DFT results

ordered GaP0.5Sb0.5 [P-4m2], +2% biaxial strain parallel to (001) | GW (G0W0@PBE) | calculated smallest direct gap: 0.681 eV
ordered Cd0.5Zn0.5Se0.5Te0.5 [R3m] | r²SCAN0 | calculated smallest direct gap: 2.408 eV
Mg3Cd3As4 [P-42m], on the lattice of Mg3Cd3P4 | PBE0 | calculated smallest direct gap: 1.618 eV
ordered YSc0.5Ga0.5N2 [P2/m], in the unit cell of Y2ScInN4 | HSE03 | calculated smallest direct gap: 1.410 eV
stishovite (SiO2) [P42/mnm], +1.5% axial strain in the [100] direction | PBE+D2 | calculated smallest direct gap: 5.351 eV [expt.: unstrained SiO2 (P42/mnm): optical gap 8.75 eV (single crystal, 290 K, optical absorption threshold)]
Zn2MgSe3 [P3m1] | GW (G0W0@PBEsol) | calculated smallest direct gap: 2.495 eV
HgZnSSe [R3m] | vdW-DF-cx | calculated smallest direct gap: 0.322 eV
AsScSeTe2 [R3m] | PBE+D2 | calculated smallest direct gap: 0.380 eV
Mg2AsBr [R-3m], (10-10) plane strained biaxially by +1%, remaining dimensions unchanged | TPSS | calculated smallest direct gap: 0.919 eV
ordered Sc0.75Ga0.25N [Pmmm] | GGA-PBEsol | calculated smallest direct gap: 0.405 eV
WMoS2Se2 [P3m1], -2% uniaxial strain along [11-20] | vdW-DF-cx | calculated smallest direct gap: 0.923 eV [expt.: WMoS2Se2 (alloy, P63/mmc): optical gap 1.74 eV (nanostructure, UV-Vis absorbance)]
ordered AgTa0.5Nb0.5O3 [R3], +3% biaxial strain parallel to (0001) | optB86b-vdW | calculated smallest direct gap: 2.017 eV